Computed values

Q: What does optPBE-vdW give for ordered AlTe0.5Se0.5 (#187) (remark: doubtful)?
A: The average electron effective mass is 0.19 m_0.

Q: What does GGA-PBEsol give for GaSnO3 (P-31m) (remark: doubtful)?
A: The c-axis component of the lattice thermal conductivity tensor at room temperature is 14.63 W m-1 K-1.

Task: estimate the GGA-PBEsol result for aluminium diboride (#191).
Answer: DOS within ~0.2 eV of EF 0.124 states/eV per atom

Task: estimate the HSE result for chalcopyrite zinc tin diphosphide (#122) (-0.8% uniaxial strain parallel to [001]).
Answer: V/N 22.7 Å³/atom

Task: estimate the GGA-PBEsol result for AgCNS (#160) (remark: without LO-TO splitting).
Answer: highest phonon wavenumber at q = 0 (without LO–TO splitting) 2164 1/cm
In experiments on AgCNS (C2/c), the highest zone-centre phonon is 2150 cm⁻¹ (powder, Raman).

Q: What does optB88-vdW give for AsP5 (#8)?
A: The formation energy per atom is 0.03 eV per atom.

Q: What does r²SCAN give for CaCu4P2 (#166)?
A: The min. optical phonon freq. at Γ (imag. as negative) is 79.09 1/cm.

Q: What does PBEsol+D3 give for Be2CuInS4 (#121)?
A: The calculated lowest direct band-gap energy E_dir is 1.524 eV.

Q: What does HSE give for ordered Hg0.25Zn0.75Te (#25)?
A: The V/N is 30.5 Å³/atom.

Task: estimate the HSE result for YAlGe (P21/m).
Answer: calculated energy band gap 0.00 eV

Task: estimate the r²SCAN result for CuGe2Te3 (#44).
Answer: min. optical phonon freq. at Γ (imag. as negative) 62.99 1/cm

Q: What does SevenNet-l3i5 (machine-learned potential) give for barium hexafluoroiridate(IV) (#166) (+0.75% (11-20) biaxial strain)?
A: The V/N is 15.6 Å³/atom.
As measured, unstrained BaIrF6 (R-3) has a volume of 14.38 Å³/atom (293 K, diffraction).